| formula | space group | case | method | remark | total magnetic moment per atom [μ_B/atom] | observed |
|---|---|---|---|---|---|---|
| Ru9Co | P-6m2 | - | r2SCAN | - | 0.18 | - |
| alpha-Sr2VO4 | - | biaxial ε∥ = +1.5%, (001) plane | HSE06 | - | 0.14 | - |
| MnFePtNi5 | Amm2 | - | HSEsol | - | 1.44 | - |
| CoRuNi2 | Pm | - | PBEsol | doubtful | 0.47 | - |
| TaCrIr6 | P4/mmm | - | EV93 | - | 0.18 | - |
| rutile MoO2 | P42/mnm | -0.75% biaxial strain in the (110) plane | HSE06 | - | 0.67 | - |
| DyRu2BP | Cmcm | - | HSE06 | - | 1.00 | - |
| SrMnIn3 | Pm-3m | under uniaxial strain of +2% in the [001] direction, other dimensions fixed | HLE16 | - | 0.00 | - |
| MnCo2Al | Fm-3m | - | r2SCAN | - | 1.12 | saturation moment per atom 1.01 μB (L2_1 Heusler) |
| Ti2MnPt2CoAl2 | C222 | P-4m2 ordering | r2SCAN | - | 0.24 | - |
| IrCr2BiO8 | Cmmm | - | HSE06 | doubtful | 0.33 | - |
| Mn3Sn2S2 | R-3m | - | SCAN | doubtful: it relaxed to a cell whose proportions differ from the given one's by over 8% | 1.43 | - |
| Pd4Ni | I4/mmm | - | HISS | - | 0.50 | - |
| CoAu2In2 | P-3m1 | - | r2SCAN | - | 0.41 | - |
| FeCoSn | P63/mmc | - | EV93 | - | 1.10 | saturation moment per atom 0.98 μB (polycrystal, 5 K, SQUID magnetometry) |
| InNi4 | Immm | collinear AFM, moments changing sign from one (010) plane to the next | r2SCAN | - | 0.00 | - |
| NpSn3 | P4/mmm | biaxial ε∥ = +1%, (100) plane | MGGAC | - | 0.00 | - |
| USiS | P4/nmm | biaxial ε∥ = +2.4%, (001) plane | TM | - | 0.61 | - |
| Hf3Mn3Ru4Ir2 | P4/mmm | - | r2SCAN+rVV10 | - | 0.98 | - |
| VSnS3Se | Pm | - | EV93 | - | 0.16 | - |
| β-BiFeO3 | Pnma | at a pressure of 6 GPa | MS-PBEl | not the ground state; doubtful: the run may have ended in a false, metastable or unconverged electronic or spin state | 0.60 | BiFeO3 (perovskite): saturation moment per atom 0.01 μB (in a saturating field, 5 K, weak ferromagnetism of canted antiferromagnet, epitaxial film, SQUID magnetometry) |
| CoNi3 | I4/mmm | - | r2SCAN | - | 0.99 | CoNi3 (alloy, Fm-3m): saturation moment per atom 0.9625 μB (magnetic induction) |
| VFeCoGe | P4mm | - | r2SCAN | - | 0.52 | VFeCoGe (alloy, Im-3m): saturation moment per atom 0.4481 μB (100 K, magnetization isotherm to 3 T) |
| MnFe3Co3Pt | Pmm2 | biaxial ε∥ = +1.6%, (010) plane | BEEF-vdW | - | 2.11 | - |